{"formula": "YScAu2Ge2", "sg": "P3m1", "case": "+0.8% biaxial strain in the (0001) plane", "xc": "r2SCAN", "remark": "without LO-TO splitting", "highest optical phonon frequency at Γ [cm^-1]": 232}
{"formula": "t-zirconium dioxide", "xc": "r2SCAN", "cell volume per atom [Å^3/atom]": 11.3, "measured": "volume 11.16 Å³/atom (diffraction)"}
{"formula": "TiW2O8", "sg": "P-3m1, No. 164", "xc": "HSE06+D3", "remark": "without LO-TO splitting", "highest optical phonon frequency at Γ [cm^-1]": 1087}
{"formula": "Au3NbSe4", "sg": "P-43m", "xc": "r2SCAN", "CBM effective mass [mₑ]": 0.22}
{"formula": "ordered GaP0.8Sb0.2", "sg": "I-4m2, No. 119", "xc": "PBEsol", "remark": "without LO-TO splitting", "highest optical phonon frequency at Γ [cm^-1]": 366}
{"formula": "CaAu3SnGe", "sg": "P-6m2, No. 187", "xc": "PBEsol", "remark": "without LO-TO splitting", "highest optical phonon frequency at Γ [cm^-1]": 176}
{"formula": "Mo2STe3", "sg": "P-3m1", "case": "-3% biaxial strain in the (0001) plane, other dimensions held", "xc": "LDA", "calculated bandgap [eV]": 0.00}
{"formula": "RuTi", "sg": "R-3m, No. 166", "xc": "PBEsol", "elastic-constant Debye temperature TD [K]": 498.7}
{"formula": "Ga3NPSb", "sg": "P3m1", "xc": "LDA", "DOS near EF (about ±0.2 eV) [states/eV per atom]": 0.171}
{"formula": "rhombohedral Ba2BiTaO6", "case": "+2% equibiaxial strain in (10-10)", "xc": "HSE06", "remark": "doubtful: the cells may differ in a second way, such as a distortion that only some of them made, so their differences needn't come from the stated change", "calculated bandgap [eV]": 3.48, "measured": "Ba2BiTaO6 (R-3): band gap 3.2 eV (film, 40 nm, optical absorption)"}
{"formula": "SrSiO3", "sg": "Pm-3m", "case": "-1.6% uniaxial strain along [110]", "xc": "WC", "calculated minimum vertical band gap [eV]": 3.647}
{"formula": "SiC (silicon carbide)", "sg": "Imm2, No. 44", "case": "+3% (001) biaxial strain, out-of-plane dimension fixed", "xc": "r2SCAN", "average nearest-neighbor distance [Å]": 1.795, "shortest bond length from Si to its first coordination sphere [Å]": 1.926, "distance from silicon to the furthest atom in its first coordination sphere [Å]": 1.971}